DFT results

When Ba5AuAg4 in P4/mmm is calculated with DFT (r2SCAN), the unit cell dimension a is 4.072 Å and the lattice constant c is 20.23 Å. When MnIr4Ga3 in I4/mmm is calculated with DFT (r2SCAN), the unit cell dimension a is 4.278 Å and the lattice constant c is 12.11 Å. We ran DFT (r2SCAN) on Ga4BNP4 in Cm and found that its unit cell dimension a is 11.71 Å, its lattice parameter b is 3.608 Å and its lattice constant c is 8.875 Å. When ZrGa2 in Cmmm is calculated with DFT (r2SCAN), the unit cell dimension a is 3.983 Å, the lattice parameter b is 12.91 Å, the lattice constant c is 4.129 Å, the D_calc is 7.214 g/cm3, the average nearest-neighbor distance ⟨d_NN⟩ is 2.761 Å and the smallest interatomic separation is 2.711 Å. In experiments on ZrGa2 (Cmmm), a = 3.994, b = 12.894, c = 4.123 Å (diffraction, on the paper's own axes). We ran DFT (r2SCAN) on SrYSb in I4/mmm and found that its unit cell dimension a is 4.834 Å and its lattice constant c is 17.25 Å. We ran DFT (r2SCAN) on Ag7Al in Fm-3m and found that its unit cell dimension a is 8.163 Å. When MgCdZn2S4 in I-42m is calculated with DFT (r2SCAN), the unit cell dimension a is 5.550 Å and the lattice constant c is 11.26 Å. We ran DFT (r2SCAN) on Sn5Ge4Si3 in P3m1 and found that its unit cell dimension a is 4.214 Å and its lattice constant c is 21.06 Å. We ran DFT (r2SCAN) on C-site Si (Si_C) (site 3 of 3) in TaNb5C6 in P-3m1 (on 1 of 24 sublattice sites) and found that its unit cell dimension a is 3.188 Å, its lattice constant c is 15.63 Å, its ⟨d_NN⟩ (dopant site, 6-fold coordination) is 2.427 Å and its per-atom volume change ΔV/V_0 is 2.071 %. When CuBS2 in I-42d is calculated with DFT (r2SCAN), the unit cell dimension a is 4.988 Å and the lattice constant c is 9.040 Å. As measured, it has a = 5.044, c = 8.947 Å (powder X-ray diffraction). We ran DFT (r2SCAN) on CuAsO4 in I-4 and found that its unit cell dimension a is 5.627 Å and its lattice constant c is 4.830 Å. We ran DFT (r2SCAN) on S-site Br (Br_S) (3-fold site) in Ta4AlS8 in F-43m (3.12% Br-doped) and found that its unit cell dimension a is 9.994 Å, its ⟨d_NN⟩ (dopant site, 3-fold coordination) is 2.571 Å and its per-atom volume change ΔV/V_0 is 0.534 %.